First-principles data

Within GGA-PBEsol, CaCdS2O8 in Amm2 (+2.4% uniaxial strain along [100]) is found to have an elastic strain energy of 2.577 meV/atom and a uniaxial stress (+ tensile, − compressive) of 2.974 GPa.
CuCrOS in Pm, no. 6 (+3.6% shear deformation between [010] and [100]) was studied in GGA-PBE, where its net magnetization equals 0.00 μB per atom.
Within rev-vdW-DF2, TaSnTe4 in P2/m, no. 10 is found to have a formation enthalpy of -0.26 eV per atom.
NiO (nickel oxide) in R-3m, no. 166 (+3% (11-20) biaxial strain) was studied in MS2, where its maximum atom-resolved spin moment equals 1.571 Bohr magnetons. In experiments on unstrained NiO (rhombohedral, R-3m), the ordered moment is 2 μB (for Ni, neutron diffraction).
Within PET-OMat-S (machine-learned potential), ZnIn2S4 in Aem2 is found to have a volume of 25.0 Å³/atom. In the lab, ZnIn2S4 (R3m) shows a volume of 22.90 Å³/atom (diffraction).
Ga3N2As in Imm2, no. 44 was studied in GGA-PBEsol, where its mean density of states in a window of roughly ±0.2 eV centred on E_F equals 0.055 states/eV per atom, its G_VRH equals 70.25 GPa, its Hill-averaged Young's modulus equals 177.9 GPa, its Voigt-Reuss-Hill Poisson ratio ν_VRH equals 0.266, its estimated Vickers hardness (empirical correlation) equals 10.61 GPa and its aggregate compressional wave velocity V_P equals 6.071 km/s.
Within RPBE, CaMg2Sb2 in P-3m1, no. 164 (remark: without LO-TO splitting) is found to have a highest Γ-point phonon frequency of 245 cm⁻¹.
InSn in C2/m was studied in revTPSS, where its volume equals 25.8 Å³/atom.
Cd4SiS6 in Cc, no. 9 was studied in GGA-PBE, where its calculated bandgap energy equals 1.38 eV. When it is measured, the band gap is 2.75 eV (monoclinic).
TiV2NbO8 in Pm, no. 6 was studied in r²SCAN (remark: doubtful: it includes the strain energy of another functional's geometry), where its formation enthalpy equals -2.75 eV per atom.
Within PBE+D3(BJ), ordered Mg0.75Zn0.25O in Pm-3m, no. 221 (+2.4% shear deformation between [001] and [110]) (remark: without LO-TO splitting) is found to have a highest Γ-point phonon frequency of 527 cm⁻¹.
RuCo4Si10 in I4/mmm, no. 139 (-2% (001) biaxial strain) was studied in PET-OMat-S (machine-learned potential), where its elastic strain energy equals 6.012 meV/atom and its average of the two in-plane principal stresses (tension taken as positive) equals -3.189 GPa.
double perovskite Sr2TiMoO6 in Fm-3m, no. 225 was studied in GGA-PBEsol, where its formation enthalpy equals -2.88 eV per atom.
Within HSE06@PBE, WMo3S8 in Pmm2 is found to have a calculated bandgap energy of 1.27 eV.
MnPdNi2 in R3m was studied in MACE-MPA-0 (machine-learned potential) (remark: not the ground state), where its formation enthalpy equals 0.07 eV per atom.
CaF2-type nickel disilicide (+2.4% [001] uniaxial strain, lateral dimensions fixed) was studied in LAK, where its calculated bandgap energy equals 0.00 eV.